Computed values

A selenium substitutional on sulfur (next to 5 Cd and 1 Sn) in Cd₃SnS₄ (P4/mmm) (substituted fraction x = 1/16) was studied in optB88-vdW, where its density of states within about 0.4 eV of the Fermi level equals 0.129 states/eV per atom.

A tantalum substitutional on hafnium (site 1 of 3) in Hf₃VS₈ (P2/m) (substituted fraction x = 1/6) was studied in rVV10, where its density of states within about 0.4 eV of the Fermi level equals 0.384 states/eV per atom, its spin polarisation near the Fermi level equals 59.51 %, its net spin moment of the cell equals 2.334 μB and its largest spin moment on one atom equals 1.152 μB.

An atomically thin sheet of AlSiTe (R3̄m) (1L) was studied in HISS+SOC, where its calculated smallest direct gap equals 2.780 eV.

Within r2SCAN, Zr₃AlC (Cmcm) is found to have a lattice constant a of 3.409 Å, a lattice constant b of 11.67 Å and a lattice constant c of 9.150 Å.

Within PBEsol, the (11-20) surface of InGa3N2As2 (R3m) (7.2 Å film) is found to have a surface energy of 0.09 J/m².

A neutral magnesium self-interstitial in MgCd₅Te₆ (P2) (cell size N_atoms = 24) was studied in DSH, where its calculated widest gap near the Fermi level equals 1.421 eV and its largest spin moment on one atom equals 0.000 μB.

Experiment gives TaPd3 (I4/mmm) a formation enthalpy of -144.4 kJ/mol (direct synthesis calorimetry at 1473 K). Within r2SCAN, TaPd₃ (P6₃/mmc) is found to have a formation energy of -0.45 eV per atom.

Pt₅PdCu₆ (P2/m) was studied in PBEsol, where its formation energy equals -0.11 eV per atom.

Within HSE06, a neutral selenium-on-tellurium antisite defect in ordered GeS₀.₅Se₀.₂₅Te₀.₂₅ (R3m) (pure-element reservoirs, 32-atom supercell) (remark: doubtful: it includes the strain energy of another functional's geometry) is found to have a formation energy of -0.35 eV.

Within r2SCAN, a film, in (101̄0) orientation, of La₃RuIn (thickness t ≈ 13 Å (ordered-cell indices)) is found to have a work function of 2.93 eV.

Within r2SCAN, a cobalt substitutional on platinum in PtNi₃CuAl₃ (P4mm) (substituted fraction x = 1/4) is found to have a density of states within about 0.4 eV of the Fermi level of 0.445 states/eV per atom.

FeGa₅ (I4/mcm) was studied in r2SCAN, where its density of states within about 0.4 eV of the Fermi level equals 0.417 states/eV per atom, its spin polarisation near the Fermi level equals -31.43 % and its largest spin moment on one atom equals 1.697 μB.

a MgCN₂(112̄0) slab (R3̄m) (slab thickness = 8.2 Å) was studied in PBEsol, where its electron affinity equals 1.83 eV.

A neutral O interstitial in PdTe2O5 (C2/c) (32-atom cell, from the pure elements) was studied in rSCAN (remark: doubtful: it includes the strain energy of another functional's geometry), where its formation energy equals 0.82 eV.

Within HSE06, Al₂NP (Cm) is found to have a calculated band gap of 0.87 eV.

Within HSE06, a gallium substitutional on indium (site 1 of 2) in Sr₉In₃O₂ (P3̄) (substituted fraction x = 1/9) is found to have a substitution energy of 0.50 eV.

A chlorine substitutional on sulfur in 2H-NbS₂ (substituted fraction x = 1/16) was studied in HSE06+D3(BJ) (remark: doubtful: the cells may differ in a second way, such as a distortion that only some of them made, so their differences needn't come from the stated change), where its density of states within about 0.4 eV of the Fermi level equals 0.425 states/eV per atom.

Within HSEsol, a neutral tungsten-site vacancy (site 1 of 3) in ordered Ta₀.₅Nb₀.₅W₃ (Cmmm) (cell size N_atoms = 32) is found to have a density of states within about 0.4 eV of the Fermi level of 0.419 states/eV per atom.

Ni₂Cu₂AlIn₂ (Amm2) was studied in PBEsol, where its formation energy equals -0.11 eV per atom.

Within optPBE-vdW, the (110) surface of V3Mn2Co (P4/mmm) (8.1 Å film) is found to have a work function of 4.83 eV.

Within PET-MAD-S 1.6 (machine-learned potential), a magnesium substitutional on silver in Pt₃Ag (I4/mmm) (substituted fraction x = 1/8) is found to have a substitution energy of -2.29 eV.

Within optB88-vdW, the (010) surface of TaMoN (Cm) (4.4 Å film) is found to have a density of states within about 0.2 eV of the Fermi level of 0.552 states/eV per atom.

Within rVV10, a CoAl₃(0001) slab (P6₃/mmc) (slab thickness = 11.2 Å) is found to have a work function of 3.84 eV.

Within HSE06, a film, in (100) orientation, of ScZr₂Co (around 9 Å in thickness, indices relative to the ordered structure's axes, outermost Co exchanged for Fe) is found to have a magnetic moment of 0.10 μB per atom.

a CuAl₅(110) slab (Pmmm) (slab thickness = 6.7 Å) was studied in LDA, where its density of states within about 0.2 eV of the Fermi level equals 0.465 states/eV per atom.

Measurements on BiBr3 (P21/c) find a formation enthalpy of -276.1 kJ/mol (298 K). Within HSE06+D3(BJ), BiBr₃ (R3̄) is found to have a formation energy of -0.98 eV per atom.

Within PBEsol, the (110) surface of TiNbVIr (F-43m) (6.5 Å film) is found to have a density of states within about 0.2 eV of the Fermi level of 1.133 states/eV per atom.

A neutral niobium-on-palladium antisite defect (site 2 of 5) in NbPd₁₄Au (P4/mmm) (pure-element reservoirs, 32-atom supercell) was studied in HSE06 (remark: doubtful: it includes the strain energy of another functional's geometry), where its formation energy equals -1.72 eV.

Within r2SCAN, an ordered GaP₀.₈Sb₀.₂(100) slab (I4̄) (slab thickness = 17.6 Å) is found to have a calculated smallest direct gap of 1.396 eV.

Within HSE06+D3, ordered Bi₂Te₂.₂₅S₀.₇₅ (Pm) is found to have a density of 7.274 g/cm³, a mean distance to the nearest neighbour of 2.832 Å, a lattice constant a of 11.89 Å, a lattice constant b of 4.241 Å, a lattice constant c of 13.20 Å and a β of the conventional cell of 90.59 °.

Within SCAN, a neutral gold-site vacancy in ScNi₄Au (F4̄3m) (pure-element reservoirs, 24-atom supercell) (remark: doubtful: it includes the strain energy of another functional's geometry) is found to have a formation energy of 2.45 eV.

A neutral molybdenum-on-rhodium antisite defect (site 2 of 3) in Mo₂IrRh₅ (Amm2) (pure-element reservoirs, 32-atom supercell) was studied in r2SCAN, where its formation energy equals 0.15 eV.